DFT results

crystal	symmetry	system	functional	result	observed
SrPbO3	Cmcm	-	HSE	computed least direct gap 2.35 eV	SrPbO3 (Pnma): band gap = 1.76 eV (optical)
KBH4	F-43m	-	r²SCAN	static dielectric constant 3.7	-
BeGa2O4	R-3	temperature: 300	Boltzmann equation in PET-MAD, on a structure that the potential relaxed and DFT didn't	mean lattice thermal conductivity at 300 K by the Boltzmann equation in a learned potential 13.20 W/(m K); lattice thermal conductivity in its best direction at 300 K by the Boltzmann equation in a learned potential 18.58 W/(m K); lattice thermal conductivity in its worst direction at 300 K by the Boltzmann equation in a learned potential 10.52 W/(m K); ratio of the best direction's lattice thermal conductivity to the worst's at 300 K by the Boltzmann equation in a learned potential 1.77; mean lattice thermal conductivity with one isotope of each element at 300 K by the Boltzmann equation in a learned potential 13.33 W/(m K); mean width of the phonons, as a share of their frequency, at 300 K by the Boltzmann equation in a learned potential 0.8 %	-
In2Se4Yb	Cccm	-	r2SCAN+rVV10	formation energy -1.10 eV per atom	-
LiIO2F2	Pnna	-	r²SCAN	volume 13.5 Å³ per atom	-
BLiO4Zn2	Pnma	-	r²SCAN	mean electron effective mass 0.42 electron masses	-
AuH3Na	C2/m	-	HSE	computed band gap 0.53 eV	-
K2LuInSe4	R-3m	-	HSE	computed band gap 2.31 eV	-
HgO12Si6	R-3	-	r²SCAN	volume 16.7 Å³ per atom	-
HgTi(BO3)2	R-3	-	r2SCAN+D4	lowest optical vibration 114 cm⁻¹; highest vibration at Γ, with the longitudinal shift 1372 cm⁻¹; total width of the hyperbolic ranges 401 cm⁻¹; lowest polar vibration 114 cm⁻¹	-
Br8Ga2Pb	C2/m	-	rev-vdW-DF2	formation energy -0.82 eV per atom	-
CdLuPd2	Fm-3m	-	r2SCAN, for the best-conducting or the mean polarisation	energy of the lowest plasmon for the best-conducting or the mean polarisation 6.14 eV	-
Mg2Rh	I4/mmm	-	GGA-PBEsol	mean linear thermal expansion at 300 K in the full quasi-harmonic approximation by PBEsol 12.7 10⁻⁶/K; share of the other modes' expansion at 300 K that stiffening modes cancel, by PBEsol 8 %	-
Ag3ITe	Pc	-	HSE	computed least direct gap 1.50 eV	-
OSn	Pbca	-	HSE	computed band gap 1.84 eV	OSn (P4/nmm): band gap = 0.7 eV (indirect, approximate)
Cs2KAsO4	Imm2	-	r²SCAN	static dielectric constant 7.0	-